Calculated properties

Crystal	Space group	Functional	Volume [Å³ per atom]	experiment
Sn2PbS6	P-31m	HSE06+D3	22.2	-
Ba4BiSb3O12	R-3	DFT-r2SCAN	15.5	-
InSbSe3	Pnma	r2SCAN+rVV10	27.1	-
Ti3N	R-3c	DFT-r2SCAN	13.8	-
Zr4MgN6	C2/c	DFT-r2SCAN	12.8	-
Ti2Ga2La8O19	Pm	DFT-HSE06	15.9	-
half-Heusler NiYSb	-	DFT-r2SCAN	21.1	volume 20.96 Å³/atom (diffraction)
Ag8Ba	Imm2	DFT-r2SCAN	22.6	-
lead(II) titanate	R3m	DFT-HSE06	12.5	PbTiO3 (P4mm): volume 12.63 Å³/atom (diffraction)
beta-diboron trioxide	Cmc21	DFT-r2SCAN	7.5	B2O3 (P3121): volume 9.05 Å³/atom (diffraction)
iron monoaluminide	P4/mmm	DFT-r2SCAN	12.8	FeAl (Pm-3m): volume 12.32 Å³/atom (diffraction)
Be2MgO3	Pbcn	DFT-HSE06	8.2	-
Ga2Pd5O8	C2/m	DFT-r2SCAN	12.4	-
ThSrAs2	R-3m	r2SCAN+rVV10	29.3	-
Mo3C2	Pnnm	DFT-r2SCAN	11.6	-
CuAu-ordered GaAlN2	P-4m2	DFT-r2SCAN	10.9	-
Ti2MnO4	Fd-3m	DFT-r2SCAN	11.2	-
TbRh3B2	P6/mmm	r2SCAN+rVV10	13.0	-
Al2Si7C7N2	Cmc21	DFT-r2SCAN	10.4	-
Si4C3	I213	r2SCANh	11.8	-
Ag4AsSe4Cl	P21	DFT-r2SCAN	25.1	-
Hf4CN2	C2/m	DFT-r2SCAN	13.6	-
WZnN2	P3m1	DFT-HSE06	10.5	-
InZnCdOF5	Pna21	r2SCAN+rVV10	12.7	-